Task: estimate the PBEsol result for wurtzite CdSe (P63mc) (at 1.5 GPa) (remark: without LO-TO splitting).
Answer: highest Γ-point phonon frequency 193 1/cm

Q: What does PBEsol give for N1 Sb1 Zn3 (Pm-3m)?
A: The density of states within about 0.2 eV of the Fermi energy is 0.237 states/eV per atom.

Task: estimate the PET-MAD-S 1.6 (machine-learned potential) result for TaW2CN2 (P-6m2).
Answer: single-crystal elastic constant C44 170.1 GPa, Voigt-Reuss-Hill Poisson ratio ν_VRH 0.255, longitudinal wave velocity of the polycrystalline aggregate 5.771 km/s, shear sound speed (polycrystalline) 3.308 km/s and Debye temperature from elastic constants 499.7 K

Task: estimate the PBEsol result for wurtzite magnesium selenide (at 3 GPa).
Answer: lowest q = 0 optical phonon frequency ν_opt (minus sign if imaginary) 47.86 1/cm, isotropic average of the lattice thermal conductivity tensor at room temperature 10.38 W m-1 K-1, phonon thermal conductivity perpendicular to the c-axis at room temperature 9.426 W m-1 K-1 and average κ_L at room temperature (isotopically pure) 10.89 W m-1 K-1

Task: estimate the PBEsol result for rock-salt zirconium(IV) carbide (+2.25% biaxial strain in the (001) plane).
Answer: density of states within about 0.2 eV of the Fermi energy 0.153 states/eV per atom, avg. Fermi velocity v_F 5.438 10⁵ m/s, orientationally averaged unscreened plasma frequency 3.206 eV, Drude ħω_p (ab-plane component) 3.233 eV, intraband plasma frequency ω_p (E ∥ c) 3.151 eV and directionally averaged resistivity–mean free path product 30.18 10⁻¹⁶ Ω m²

Q: What does PET-MAD-S 1.6+D3(BJ) (machine-learned potential) give for β-trilithium nitride?
A: The average volume per atom is 8 Å³/atom.
When Li3N (P6/mmm) is measured, the volume is 11.36 Å³/atom (diffraction).

Task: estimate the r2SCAN result for Al2 B1 P3 (I-4m2).
Answer: direction-averaged hole mass m_h (harmonic mean) 0.344 m₀

Task: estimate the MS2 result for cubic K3Sb (Fm-3m).
Answer: effective mass of electrons 0.16 m₀

Task: estimate the PBE+D4 result for AlAs (aluminium arsenide) (-2.4% biaxial strain in the (110) plane).
Answer: average volume per atom 22 Å³/atom
As measured, unstrained AlAs (F-43m) has a volume of 22.67 Å³/atom (diffraction).

Q: What does PBEsol give for InP (indium monophosphide) (at 3 GPa)?
A: The unit cell dimension a is 5.795 Å, the density is 4.977 g/cm3, the ⟨d_NN⟩ is 2.509 Å, the minimum first-shell coordination distance d_min of P is 2.509 Å, the largest P–ligand distance in the first coordination shell is 2.509 Å and the volume strain ε_V is -3.978 %.
Experimentally, InP (F-43m) at ambient pressure has a density of 4.787 g/cm³ (300 K). Experimentally, InP (cubic, F-43m) at ambient pressure has a = 5.869 Å.

Task: estimate the PBEsol result for Al1 Co1 Rh1 Ti1 (P4mm).
Answer: bulk elastic modulus 202 GPa

Task: estimate the PBEsol result for Fe (Fm-3m) (remark: doubtful).
Answer: bulk elastic modulus 320 GPa
In the lab, Fe (body-centered cubic, Im-3m) shows a bulk modulus of 164.4 GPa (300 K, energy-dispersive X-ray diffraction).

Q: What does AM05 give for L12 LaPd3 (Pm-3m)?
A: The avg. Fermi velocity v_F is 7.246 10⁵ m/s.

Q: What does LDA give for A15 Nb3Ir?
A: The average volume per atom is 16 Å³/atom.
Measurements on Nb3Ir (Pm-3n) find a volume of 16.89 Å³/atom (diffraction).

Q: What does PBEsol give for beta-sodium azide?
A: The ε(0) is 5.
In the lab, NaN3 (R-3m) shows a static permittivity of 6.4.

Task: estimate the PBEsol result for ordered In0.5Al0.5N (P3m1).
Answer: bulk elastic modulus 162 GPa